Calculated properties

- CsY2TlSe4 in P-6m2, No. 187, +0.5% uniaxial strain along [0001]: r2SCAN lattice parameter along the a axis 4.197 Å, c-axis length 16.20 Å, theoretical density 5.585 g/cc, mean distance to the closest neighbouring atom 3.033 Å, shortest bond length from Tl to its first coordination sphere 3.345 Å, longest Tl bond length in the first coordination shell 3.345 Å
- Y2Zr2PbSb in Imma, No. 74: PET-MAD-S 1.6 (machine-learned potential) shear sound speed (polycrystalline) 2.205 km/s, θD^el 245.5 K
- InGa6P5As2 in R3m, No. 160: PET-OMat-S (machine-learned potential) enthalpy of formation -0.34 eV atom⁻¹
- HfSnS2Te2 in P3m1: r2SCAN+rVV10 (remark: without LO-TO splitting) highest Γ-point phonon frequency 298 cm-1
- CuAu3Ag8 in C2/m, No. 12: r2SCAN+D3(BJ)+SOC (remark: doubtful: the cell and its end members may not have kept one structure) mixing energy relative to AuAg2 and CuAg2 in the Immm structure 7.629 meV/atom
- ZnAlPS in R3m, No. 160: r2SCAN hole effective mass (harmonic mean over directions) 0.389 m₀
- CaZn2Al2 in I4/mmm: PBEsol atomic volume 18.7 Å^3/atom
- Pd2Au2Zn in I4/mmm, No. 139: r2SCAN-L enthalpy of formation -0.30 eV atom⁻¹
- MgZr2C in R3m, No. 160, on the lattice of MgTi2C: PBEsol D(E) averaged from about 0.2 eV below to about 0.2 eV above EF 0.717 states/eV per atom, Fermi velocity averaged over the Fermi surface 2.929 10⁵ m/s, polarization-averaged intraband plasma energy 3.630 eV, ωp (basal plane) 3.831 eV, ωp ∥ c 3.192 eV, direction-averaged resistivity scaling figure of merit (ρ0λ) 13.47 10⁻¹⁶ Ω m²
- TlAlSSe in Pm, No. 6: r2SCAN+D3(BJ) CBM effective mass 0.30 m₀
- RbCu2VS4 in Ama2, No. 40: PBEsol calculated band gap 1.11 eV [lab value: band gap 1.45 eV (optical measurement)]
- Ti4RuPd in P4/mmm, No. 123, -1% biaxial strain in the (001) plane: HISS (remark: doubtful: the average over energy may be far from the value at the Fermi level itself, and can even change the other way) D(E) averaged from about 0.2 eV below to about 0.2 eV above EF 0.526 states/eV per atom